DFT results

| crystal | space group | case | experiment | functional | volume per atom [Å³/atom] |
|---|---|---|---|---|---|
| wurtzite cadmium(II) oxide | P6₃mc, No. 186 | - | CdO (Fm-3m): volume 12.95 Å³/atom (diffraction) | PBE | 16.8 |
| NiRuGeSi | P2₁, No. 4 | +1% uniaxial strain along [010] | - | PBE | 13.2 |
| Rb₂BrI | P4/mmm, No. 123 | - | - | PBEsol | 44.7 |
| Ta₂ZnNi₃O₉ | P3c1, No. 158 | - | - | PBE+U | 11.0 |
| ZnHgS₂ | P3m1, No. 156 | - | - | PET-OMat-S (machine-learned potential) | 23.4 |
| MoCrN₂ | P3̄m1, No. 164 | -0.5% biaxial strain in the (10-10) plane | - | MACE-MPA-0 (machine-learned potential) | 9.2 |
| wurtzite gallium(III) nitride | P6₃mc, No. 186 | - | volume 11.52 Å³/atom (diffraction) | PBEsol | 11.8 |
| Al₂GaInP₄ | R3m, No. 160 | -2% biaxial strain in the (0001) plane | - | PBEsol | 20.9 |
| ScYN2 | P4/mmm | - | - | PBE | 13.2 |
| wüstite (ferrous oxide) | - | +0.5% biaxial strain in the (001) plane | unstrained FeO (Fm-3m): volume 10.12 Å³/atom (298 K, diffraction) | PBEsol | 9.6 |
| Mo₃KS₃ | P6₃/m, No. 176 | -1% biaxial strain in the (0001) plane | - | PBEsol | 20.3 |
| VMoS₄ | P6̄m2, No. 187 | at 2 GPa | - | rev-vdW-DF2 | 16.8 |